Calculated properties

1T-TiS2 [P-3m1]; rev-vdW-DF2; elastic constant C$_{13}$: 11.95 GPa; elastic constant C$_{33}$: 44.91 GPa; elastic constant C$_{44}$: 17.12 GPa; VRH Poisson's ratio: 0.199
YNiSb [F-43m], -1.6% biaxial strain in the (001) plane; r2SCAN; mean atomic volume: 20.6 Å^3/atom [lab value: unstrained YNiSb (F-43m): volume = 20.96 Å³/atom (diffraction)]
MgMnSn$_2$O$_6$ [R3]; PBEsol; mean atomic volume: 11.6 Å^3/atom
fcc nickel, +0.5% (110) biaxial strain; PBEsol; theoretical energy band gap: 0.00 eV [lab value: unstrained Ni (Fm-3m): band gap = 0 eV (a metal, no gap)]
tetragonal germanium(IV) oxide; LDA; theoretical direct band gap: 1.552 eV [lab value: band gap = 4.68 eV (rutile, 10 K, optical absorption)]
Mg$_5$Y [Cmmm]; r2SCAN; unit cell dimension a: 4.547 Å; b-axis length: 13.39 Å; lattice parameter c: 4.794 Å; crystal density: 2.394 g cm⁻³; mean nearest-neighbour distance: 3.141 Å; d$_{min}$(Mg–any atom): 3.016 Å
Ba$_2$In [P$\bar{6}$2m]; PET-OMAD-S (machine-learned potential) (remark: without LO-TO splitting); ω$_{max}$(Γ): 98 cm⁻¹
Al$_2$B$_3$P$_4$As [R3m]; PBEsol (remark: doubtful: the gap is so narrow that the bands may be inverted); harmonic average of the effective mass of holes over crystal directions: 0.398 m0